Calculated properties

We ran PBEsol on neutral H in an interstitial position in HgCdRbCsSb2 (space group P3m1) (pure-element reservoirs, 24-atom supercell) and found that its ΔEf is 0.80 eV.
We ran r²SCAN+D3(BJ)+SOC on the CuIr2Sc3(1 1 0) surface (space group P4/mmm) (t_film = 4.4 Å) and found that its E_vac − EF is 3.62 eV.
We ran PBEsol+DMFT on the V2NiS4(0 0 1) surface (space group C2/m) (t_film = 5.2 Å) and found that its largest long-lived d-shell local moment in the paramagnetic state is 0.398 Bohr magnetons, its max. d-shell μ_inst is 1.876 Bohr magnetons and its quasi-particle mass in units of the bare band mass is 1.469.
When BaSrMgIn (space group F-43m) is calculated with r2SCAN, the average DOS within approximately ±0.4 eV of the Fermi level is 0.746 states/eV per atom.
When the Sn2GaNb5(1 0 0) surface (space group C2/c) (t_film = 10.6 Å) is calculated with r2SCAN, the E_vac − EF is 4.31 eV.
We ran r²SCAN+SOC on Re substituting for W (site 1 of 2) in W4TaSi10 (space group I4/mmm) (12.5% Re doping) and found that its average DOS within approximately ±0.4 eV of the Fermi level is 0.151 states/eV per atom.
We ran r²SCAN+D3(BJ) on the (11-20) surface of Ti2ZrMoC4 (space group R3m) (4.7 Å film) and found that its E_vac − EF is 3.94 eV.
We ran r2SCAN on a neutral C vacancy (site 1 of 3) in Nb2Ti3C5 (space group R-3m) (40-atom cell) and found that its mean outward relaxation of the nearest neighbours around the defect is 0.067 Å and its max. displacement of host atoms is 0.077 Å.
We ran DD-RSH-CAM on ZnHg2S3 (space group C2) and found that its theoretical largest gap near EF is 2.782 eV and its theoretical ε(lowest unoccupied) − ε(highest occupied) is 2.782 eV.
We ran optPBE-vdW on the (10-10) surface of Y6RuGa2 (space group P-62m) (20.0 Å film) and found that its theoretical E_gap is 0.00 eV.
We ran LDA on the Al3CuNi3(11-20) surface (space group R3m) (t_film = 4.0 Å) and found that its average DOS within approximately ±0.2 eV of the Fermi level is 1.044 states/eV per atom, its spin polarization near the Fermi level is -38.65 % and its largest on-site spin moment is 0.649 Bohr magnetons.
We ran HSE12 on Mg substituting for In (site 4 of 5) in GaIn5P2Sb4 (space group Pmm2) (1 out of 10) (remark: doubtful: the cell isn't fully relaxed) and found that its theoretical largest gap near EF is 0.344 eV, its theoretical ε(lowest unoccupied) − ε(highest occupied) is 0.000 eV, its net magnetic moment of the simulation cell (spin only) is 0.250 Bohr magnetons and its largest on-site spin moment is 0.100 Bohr magnetons.
When the SnPbMgSe3(11-20) surface (space group P3m1) (t_film = 4.1 Å) is calculated with HISS, the theoretical E_gap is 2.81 eV.
When RhFeTa4 (space group P4/mcc) is calculated with r2SCAN, the average DOS within approximately ±0.4 eV of the Fermi level is 0.884 states/eV per atom.
We ran PET-OMat-S+D3(BJ) (machine-learned potential) on a neutral Se-site vacancy (site 1 of 4) in Ga3In5Te4Se4 (space group Cm) (pure-element reservoirs, 48-atom supercell) and found that its ΔEf is 2.18 eV.
When SrTiO3 (Pm-3m) is measured, the volume is 11.91 Å³/atom (diffraction). When strontium titanium oxide (space group R3m) is calculated with PBEsol, the cell volume per atom is 11.8 Å³ per atom.
We ran PBEsol on the RhIrTi4(1 0 1) surface (space group P4/mmm) (t_film = 11.6 Å) and found that its surface formation energy is 2.58 J/m^2.
When Sn2CdZnO6 (space group R32) is calculated with PBEsol, the photon energy at which the absorption coefficient reaches 10 μm⁻¹ is 2.981 eV, the reflectivity R(λ = 589 nm) is 17.14 %, the index of refraction at 589 nm is 2.388, the imaginary part of the refractive index at 589 nm is 0.223, the index of refraction at 193 nm is 2.285 and the imaginary part of the refractive index at 193 nm is 0.951.
We ran r²SCAN+D3(BJ) on CsCO3 (space group R-3c) and found that its cell volume per atom is 23.0 Å³ per atom.
When the Ga3Ni2Mn(1 1 0) surface (space group P4/mmm) (t_film = 7.7 Å) is calculated with PBEsol, the magnetization M is 0.46 μ_B/atom.
When Ga4Co4CaSr (space group F222) is calculated with SCAN+rVV10 (remark: doubtful: the gap is so narrow that the bands may be crossed or inverted), the theoretical E_gap is 0.13 eV.
When Ni2SrSi2N (space group I4/mmm) is calculated with HSE06, the average DOS within approximately ±0.2 eV of the Fermi level is 0.239 states/eV per atom.
When the NbRb2F2Br4(1 1 0) surface (space group C2/m) (t_film = 11.9 Å) is calculated with WC, the surface formation energy is 0.09 J/m^2.
We ran PBEsol on Fe substituting for Ru in Ru2SrO6 (space group P-31m) (1 out of 6) (remark: doubtful: the cells may be in different spin or electronic states, so their differences needn't come from the stated change) and found that its ΔE_sub is -0.96 eV.
When a sheet of NpOI (space group P4/nmm) (3 layers) is calculated with r²SCAN+D3(BJ), the magnetization M is 1.33 μ_B/atom.
We ran HSE06 on the CmCl3(0001) surface (space group P6_3/m) (t_film = 6.2 Å) and found that its electron affinity χ is 2.89 eV.
When TaTi2Ge2 (space group P4/mbm) is calculated with PET-OMAD-S (machine-learned potential) (remark: without LO-TO splitting), the ω_max(Γ) is 318 cm^-1.
When the Al4InAs4Sb(11-20) surface (space group R3m) (t_film = 8.3 Å) is calculated with rev-vdW-DF2 (remark: doubtful: it includes the strain energy of another functional's geometry), the surface formation energy is 0.71 J/m^2.
We ran r2SCAN on a neutral P-site vacancy (site 5 of 5) in Al5GaP5As (space group P3m1) (48 atoms/cell) and found that its mean outward relaxation of the nearest neighbours around the defect is -0.166 Å and its max. displacement of host atoms is 0.485 Å.
When Mn2Fe3Pd3Ni2 (space group P4mm) is calculated with PBEsol (remark: not the ground state), the bulk modulus B is 180 GPa.
When In7MgSr2 (space group P-4m2) is calculated with r²SCAN+SOC, the average DOS within approximately ±0.4 eV of the Fermi level is 0.266 states/eV per atom.
We ran optPBE-vdW on Ge substituting for Al in AlRh3 (space group I4/mmm) (1 out of 8) and found that its average DOS within approximately ±0.4 eV of the Fermi level is 0.897 states/eV per atom.